paraelectric ISSb (No. 62), -1.2% uniaxial strain along [010] / rev-vdW-DF2 / total energy per atom referenced to zero strain: 0.715 meV atom⁻¹ / uniaxial stress (+ tensile, − compressive): -0.626 GPa
CrMoSe6 (No. 225) / PBE / average volume per atom: 29 Å³/atom
C3HfNbTa (No. 156) / MACE-MPA-0 (machine-learned potential) / bulk modulus K: 331 GPa
MnNi2Pt3 (No. 10) / PET-OMat-S (machine-learned potential) / average volume per atom: 13 Å³/atom
AsO6Pb2Ta (No. 25) / SevenNet-0 (machine-learned potential) (remark: doubtful: it relaxed to a cell whose proportions differ from the given one's by over 8%) / average volume per atom: 16 Å³/atom
beta-K2SO4-type Ba2O4Si / r2SCAN+D3(BJ) / average volume per atom: 16 Å³/atom [measured: volume = 15.84 Å³/atom (diffraction)]
Te4Se5 (P1), -1.5% biaxial strain in the (100) plane / PBE+D3(BJ) (remark: doubtful: the gap is so narrow that the bands may be crossed or inverted) / calculated band-gap energy: 0.1 eV
ordered W0.75Mo0.25O3 (No. 107), +1.5% biaxial strain in the (100) plane / PBE (remark: doubtful: the gap is so narrow that the bands may be inverted) / conduction-band effective mass: 0.23 m0